Simulation summary

CSi₃ in P3m1 by PBEsol => bulk modulus 109 GPa
Cd₂ZnS₃ in P3m1 by PET-OMAD-S (machine-learned potential) => bulk modulus 64 GPa
α-MgH2 in P42/mnm, -0.5% uniaxial strain along [110] by PBEsol => bulk modulus 52 GPa [measured: unstrained MgH2 (TiO2 type, P42/mnm): bulk modulus = 45 GPa]
wurtzite ZnS in P63mc, at 2.5 GPa by PET-OMAD-S (machine-learned potential) => bulk modulus 88 GPa [measured: ZnS (P63mc) at ambient pressure: bulk modulus = 76 GPa (single crystal)]
rock-salt SrO by PBEsol => bulk modulus 94 GPa [measured: bulk modulus = 90.6 GPa (isothermal, powder XRD compression)]
FeB-type LaSi by PBEsol => bulk modulus 74 GPa
InGaNAs in Pmm2 by PBEsol => bulk modulus 92 GPa
AlB2-type TiB₂ by PBE => bulk modulus 255 GPa [measured: bulk modulus = 252 GPa (hexagonal, from single-crystal elastic constants)]
In₂NP in P3m1 by PBEsol => bulk modulus 86 GPa
wurtzite BeO in P6₃mc by PBEsol => bulk modulus 219 GPa [measured: bulk modulus = 224.4 GPa (wurtzite, 298 K, adiabatic, Hill average from single-crystal constants, ultrasonic pulse)]
TaMoN₂ in P6₃/mmc by PBEsol => bulk modulus 367 GPa
Ti₃CdC in Pm3̄m by PET-OMat-S (machine-learned potential) => bulk modulus 141 GPa
Ta2WCN2 in P3m1 by PBEsol => bulk modulus 372 GPa
TaNbMoC₂ in R3m by r2SCAN => bulk modulus 285 GPa
TiW₂ in I4/mmm by r2SCAN => bulk modulus 222 GPa
zinc-blende InP in F-43m, -0.75% biaxial strain in the (111) plane by PBEsol => bulk modulus 70 GPa [measured: unstrained InP (zincblende, F-43m): bulk modulus = 72.3 GPa]
hcp La in P6₃/mmc by PBE => bulk modulus 28 GPa [measured: La (dhcp, P63/mmc): bulk modulus = 24.3 GPa]
ordered Ge₀.₂₅Si₀.₇₅ in P3m1 by PBEsol => bulk modulus 87 GPa
ordered Sn₀.₂₅Si₀.₇₅ in P3m1 by PBEsol => bulk modulus 74 GPa
AuCu3-type LaPd₃ by LDA => bulk modulus 144 GPa
w-BAs by PET-OMAD-S (machine-learned potential) => bulk modulus 141 GPa [measured: BAs (cubic, F-43m): bulk modulus = 142 GPa (single crystal)]
cubic CdF₂, pressure: 5 GPa by PET-OMAD-S (machine-learned potential) => bulk modulus 135 GPa [measured: CdF2 (Fm-3m) at ambient pressure: bulk modulus = 106 GPa]
SrB₆ in Pm3̄m by PET-OMAD-S (machine-learned potential) => bulk modulus 132 GPa
AuIn2 in Fm-3m, at 4 GPa by PBEsol => bulk modulus 94 GPa
TaWGe in P3m1 by PET-MAD-S 1.6 (machine-learned potential) => bulk modulus 179 GPa
alpha-GeTe, -1.2% equibiaxial strain in (0001) by PBEsol => bulk modulus 46 GPa [measured: unstrained GeTe (R3m): bulk modulus = 36.7 GPa (resonant ultrasound spectroscopy at room temperature)]
BGaAs₂ in P4̄m2 by PET-OMAD-S (machine-learned potential) => bulk modulus 92 GPa
ordered K₀.₂₅Na₀.₇₅F in Pm3̄m by PET-OMAD-S (machine-learned potential) => bulk modulus 42 GPa
RuRh3 in Pm-3m by PBEsol => bulk modulus 310 GPa
Al₂NP in Pmc2₁ by PBEsol => bulk modulus 128 GPa
B2 ScAu by LDA => bulk modulus 128 GPa
Cu₂RhPt in I4/mmm by SevenNet-l3i5 (machine-learned potential) (remark: doubtful: it relaxed to a cell whose proportions differ from the given one's by over 8%) => bulk modulus 173 GPa